Calculated properties

YInNi2O6 (space group R3) / PET-OMat-S (machine-learned potential) / incompressibility: 109 GPa
HgTe (space group F-43m) / revPBE+D3(BJ) / incompressibility: 41 GPa [observed: bulk modulus = 44 GPa (cubic ZnS type, mean cation polyhedral modulus, equals crystal's by symmetry)]
gamma-Ge3N4 (space group Fd-3m) / GGA-PBE / incompressibility: 212 GPa [observed: bulk modulus = 322 GPa (laser ultrasonics)]
AsNbO4 (space group No. 65) / SevenNet-l3i5 (machine-learned potential) / incompressibility: 139 GPa
alpha-tin monoxide (space group No. 129), Cmce symmetry prior to optimization / PBE+D3(BJ) / incompressibility: 41 GPa [observed: bulk modulus = 35 GPa]
TaTiN2 (space group P-6m2) / PET-OMAD-S (machine-learned potential) / incompressibility: 278 GPa
CuAu-ordered Ga2AsSb (space group P-4m2), on the lattice of Al2AsSb / PET-OMat-S (machine-learned potential) / incompressibility: 52 GPa
Cs2CuSbF6 (space group No. 123) / GGA-PBEsol / incompressibility: 28 GPa
TlIn3As4 (space group P3m1) / SevenNet-0 (machine-learned potential) / incompressibility: 42 GPa
SrCuO2 (space group No. 123), at the lattice parameters of CaCuO2 / GGA-PBEsol / incompressibility: 197 GPa
YScN2 (space group No. 123) / GGA-PBEsol / incompressibility: 186 GPa
InGaPSb (space group Pmm2) / PET-MAD-S 1.6 (machine-learned potential) / incompressibility: 55 GPa
HfZrTiN3 (space group No. 156) / PET-MAD-S 1.6 (machine-learned potential) / incompressibility: 222 GPa
ordered Mg0.25Cd0.5Zn0.25Te (space group No. 8) / GGA-PBE / incompressibility: 39 GPa
TlCaF3 (space group Pm-3m), on the lattice of CsCaF3 / PET-OMat-S (machine-learned potential) / incompressibility: 40 GPa
ordered In0.5Ga0.5As (space group No. 156), at the lattice parameters of InGaSb2 / GGA-PBE / incompressibility: 14 GPa
Al3Fe (space group No. 221) / MACE-MPA-0 (machine-learned potential) / incompressibility: 128 GPa
Ge2Si (space group No. 31) / GGA-PBE / incompressibility: 68 GPa
Al2BiAs (space group P-4m2) / GGA-PBE / incompressibility: 50 GPa
ordered AlSe0.5S0.5 (space group No. 187) / PBE+D3(BJ) / incompressibility: 32 GPa
fcc hafnium / GGA-PBEsol / incompressibility: 110 GPa [observed: Hf (phase not stated): bulk modulus = 109 GPa (298 K, isothermal)]
Cd2AsI (space group R-3m) / MACE-MPA-0 (machine-learned potential) / incompressibility: 38 GPa
ordered Cd0.4Zn0.6Te (space group No. 160) / Stillinger-Weber (force field) / incompressibility: 49 GPa
ZrPtS4 (space group No. 10) / PBE+D3(BJ) / incompressibility: 42 GPa